Computed values

triclinic LiW2O4I2Br3 (P-1), temperature: 300
functional: Boltzmann equation in r2SCAN+rVV10
mean phonon thermal conductivity κph at 300 K calculated using r2SCAN with van der Waals corrections: 2.76 W/m·K
mean relative spectral width of the phonon modes at 300 K from Boltzmann transport theory at the r²SCAN level: 7.20 %
proportion of κL due to wave-like phonon tunnelling at 300 K (Boltzmann equation, r2SCAN): 14.00 %

hexagonal AlSb (P6_3mc), temperature: 300
functional: Boltzmann equation in r2SCAN+rVV10
mean phonon thermal conductivity κph at 300 K calculated using r2SCAN with van der Waals corrections: 42.0 W/m·K
lattice thermal conductivity along the least conductive direction at 300 K (BTE, r2SCAN): 33.40 W/m·K
lattice thermal conductivity anisotropy ratio κ_max/κ_min at 300 K (BTE, r2SCAN): 1.39
mean relative spectral width of the phonon modes at 300 K from Boltzmann transport theory at the r²SCAN level: 0.19 %
proportion of κL due to wave-like phonon tunnelling at 300 K (Boltzmann equation, r2SCAN): 0.29 %
observed: AlSb (sphalerite, F-43m): thermal conductivity = 60 W/(m K) (300 K)

tetragonal CuCdBeGaTe4 (I-4), temperature: 300
functional: Boltzmann equation in r2SCAN+rVV10
mean phonon thermal conductivity κph at 300 K calculated using r2SCAN with van der Waals corrections: 7.4 W/m·K
lattice thermal conductivity along the least conductive direction at 300 K (BTE, r2SCAN): 6.65 W/m·K
lattice thermal conductivity anisotropy ratio κ_max/κ_min at 300 K (BTE, r2SCAN): 1.16
mean relative spectral width of the phonon modes at 300 K from Boltzmann transport theory at the r²SCAN level: 0.99 %
proportion of κL due to wave-like phonon tunnelling at 300 K (Boltzmann equation, r2SCAN): 0.78 %

monoclinic ZnGaSnAs3 (Cm), temperature: 300
functional: Boltzmann equation in r2SCAN+rVV10
mean phonon thermal conductivity κph at 300 K calculated using r2SCAN with van der Waals corrections: 19.3 W/m·K
lattice thermal conductivity along the least conductive direction at 300 K (BTE, r2SCAN): 17.46 W/m·K
lattice thermal conductivity anisotropy ratio κ_max/κ_min at 300 K (BTE, r2SCAN): 1.25
mean relative spectral width of the phonon modes at 300 K from Boltzmann transport theory at the r²SCAN level: 0.90 %
proportion of κL due to wave-like phonon tunnelling at 300 K (Boltzmann equation, r2SCAN): 0.00 %

hexagonal ZrCl2 (P6_3/mmc), temperature: 300
functional: Boltzmann equation in r2SCAN+D4
mean phonon thermal conductivity κph at 300 K calculated using r2SCAN with van der Waals corrections: 25.4 W/m·K
lattice thermal conductivity along the least conductive direction at 300 K (BTE, r2SCAN): 1.21 W/m·K
lattice thermal conductivity anisotropy ratio κ_max/κ_min at 300 K (BTE, r2SCAN): 30.92
mean relative spectral width of the phonon modes at 300 K from Boltzmann transport theory at the r²SCAN level: 0.39 %
proportion of κL due to wave-like phonon tunnelling at 300 K (Boltzmann equation, r2SCAN): 0.11 %

orthorhombic K2HgTiO4 (Pnma), temperature: 300
functional: Boltzmann equation in r2SCAN+rVV10
mean phonon thermal conductivity κph at 300 K calculated using r2SCAN with van der Waals corrections: 1.56 W/m·K
lattice thermal conductivity along the least conductive direction at 300 K (BTE, r2SCAN): 0.75 W/m·K
lattice thermal conductivity anisotropy ratio κ_max/κ_min at 300 K (BTE, r2SCAN): 3.15
mean relative spectral width of the phonon modes at 300 K from Boltzmann transport theory at the r²SCAN level: 4.42 %
proportion of κL due to wave-like phonon tunnelling at 300 K (Boltzmann equation, r2SCAN): 27.33 %

2H-MoSe2, temperature: 300
functional: Boltzmann equation in r2SCAN+D4
mean phonon thermal conductivity κph at 300 K calculated using r2SCAN with van der Waals corrections: 35.8 W/m·K
lattice thermal conductivity along the least conductive direction at 300 K (BTE, r2SCAN): 2.37 W/m·K
lattice thermal conductivity anisotropy ratio κ_max/κ_min at 300 K (BTE, r2SCAN): 22.21
mean relative spectral width of the phonon modes at 300 K from Boltzmann transport theory at the r²SCAN level: 0.32 %
proportion of κL due to wave-like phonon tunnelling at 300 K (Boltzmann equation, r2SCAN): 0.10 %
observed: thermal conductivity = 35 W/(m K) (in the basal plane, 295 K, time-domain thermoreflectance)

BeSiSb2 (I-42d), temperature: 300
functional: Boltzmann equation in r2SCAN+rVV10
mean phonon thermal conductivity κph at 300 K calculated using r2SCAN with van der Waals corrections: 80.3 W/m·K
lattice thermal conductivity along the least conductive direction at 300 K (BTE, r2SCAN): 76.85 W/m·K
lattice thermal conductivity anisotropy ratio κ_max/κ_min at 300 K (BTE, r2SCAN): 1.07
mean relative spectral width of the phonon modes at 300 K from Boltzmann transport theory at the r²SCAN level: 0.15 %
proportion of κL due to wave-like phonon tunnelling at 300 K (Boltzmann equation, r2SCAN): 0.15 %

orthorhombic AsP (Cmc2_1), temperature: 300
functional: Boltzmann equation in r2SCAN+D4
mean phonon thermal conductivity κph at 300 K calculated using r2SCAN with van der Waals corrections: 24.1 W/m·K
lattice thermal conductivity along the least conductive direction at 300 K (BTE, r2SCAN): 4.13 W/m·K
lattice thermal conductivity anisotropy ratio κ_max/κ_min at 300 K (BTE, r2SCAN): 11.58
mean relative spectral width of the phonon modes at 300 K from Boltzmann transport theory at the r²SCAN level: 0.38 %
proportion of κL due to wave-like phonon tunnelling at 300 K (Boltzmann equation, r2SCAN): 0.10 %

Pr2Sn2O7 pyrochlore, temperature: 300
functional: Boltzmann equation in r2SCAN+rVV10
mean phonon thermal conductivity κph at 300 K calculated using r2SCAN with van der Waals corrections: 6.7 W/m·K
lattice thermal conductivity along the least conductive direction at 300 K (BTE, r2SCAN): 6.66 W/m·K
lattice thermal conductivity anisotropy ratio κ_max/κ_min at 300 K (BTE, r2SCAN): 1.00
mean relative spectral width of the phonon modes at 300 K from Boltzmann transport theory at the r²SCAN level: 2.50 %
proportion of κL due to wave-like phonon tunnelling at 300 K (Boltzmann equation, r2SCAN): 6.00 %

orthorhombic InGa2N3 (Cmc2_1), temperature: 300
functional: Boltzmann equation in r2SCAN+rVV10
mean phonon thermal conductivity κph at 300 K calculated using r2SCAN with van der Waals corrections: 68.3 W/m·K
lattice thermal conductivity along the least conductive direction at 300 K (BTE, r2SCAN): 64.51 W/m·K
lattice thermal conductivity anisotropy ratio κ_max/κ_min at 300 K (BTE, r2SCAN): 1.10
mean relative spectral width of the phonon modes at 300 K from Boltzmann transport theory at the r²SCAN level: 0.25 %
proportion of κL due to wave-like phonon tunnelling at 300 K (Boltzmann equation, r2SCAN): 0.19 %

Al2GeTe (I-42d), temperature: 300
functional: Boltzmann equation in r2SCAN+rVV10
mean phonon thermal conductivity κph at 300 K calculated using r2SCAN with van der Waals corrections: 22.8 W/m·K
lattice thermal conductivity along the least conductive direction at 300 K (BTE, r2SCAN): 21.48 W/m·K
lattice thermal conductivity anisotropy ratio κ_max/κ_min at 300 K (BTE, r2SCAN): 1.09
mean relative spectral width of the phonon modes at 300 K from Boltzmann transport theory at the r²SCAN level: 0.73 %
proportion of κL due to wave-like phonon tunnelling at 300 K (Boltzmann equation, r2SCAN): 0.65 %

tetragonal Ti2Co2SnTe (I-42d), temperature: 300
functional: Boltzmann equation in r2SCAN+rVV10
mean phonon thermal conductivity κph at 300 K calculated using r2SCAN with van der Waals corrections: 20.0 W/m·K
lattice thermal conductivity along the least conductive direction at 300 K (BTE, r2SCAN): 18.62 W/m·K
lattice thermal conductivity anisotropy ratio κ_max/κ_min at 300 K (BTE, r2SCAN): 1.11
mean relative spectral width of the phonon modes at 300 K from Boltzmann transport theory at the r²SCAN level: 0.42 %
proportion of κL due to wave-like phonon tunnelling at 300 K (Boltzmann equation, r2SCAN): 2.24 %

triclinic Tl2PdAs4Se8 (P-1), temperature: 300
functional: Boltzmann equation in r2SCAN+rVV10
mean phonon thermal conductivity κph at 300 K calculated using r2SCAN with van der Waals corrections: 0.38 W/m·K
lattice thermal conductivity along the least conductive direction at 300 K (BTE, r2SCAN): 0.24 W/m·K
lattice thermal conductivity anisotropy ratio κ_max/κ_min at 300 K (BTE, r2SCAN): 2.31
mean relative spectral width of the phonon modes at 300 K from Boltzmann transport theory at the r²SCAN level: 4.57 %
proportion of κL due to wave-like phonon tunnelling at 300 K (Boltzmann equation, r2SCAN): 32.07 %

HfOS (P213), temperature: 300
functional: Boltzmann equation in r2SCAN+rVV10
mean phonon thermal conductivity κph at 300 K calculated using r2SCAN with van der Waals corrections: 9.6 W/m·K
lattice thermal conductivity along the least conductive direction at 300 K (BTE, r2SCAN): 9.63 W/m·K
lattice thermal conductivity anisotropy ratio κ_max/κ_min at 300 K (BTE, r2SCAN): 1.00
mean relative spectral width of the phonon modes at 300 K from Boltzmann transport theory at the r²SCAN level: 0.71 %
proportion of κL due to wave-like phonon tunnelling at 300 K (Boltzmann equation, r2SCAN): 1.22 %

GaAl4As5 (Cmc21), temperature: 300
functional: Boltzmann equation in r2SCAN+rVV10
mean phonon thermal conductivity κph at 300 K calculated using r2SCAN with van der Waals corrections: 38.7 W/m·K
lattice thermal conductivity along the least conductive direction at 300 K (BTE, r2SCAN): 33.26 W/m·K
lattice thermal conductivity anisotropy ratio κ_max/κ_min at 300 K (BTE, r2SCAN): 1.28
mean relative spectral width of the phonon modes at 300 K from Boltzmann transport theory at the r²SCAN level: 0.32 %
proportion of κL due to wave-like phonon tunnelling at 300 K (Boltzmann equation, r2SCAN): 0.61 %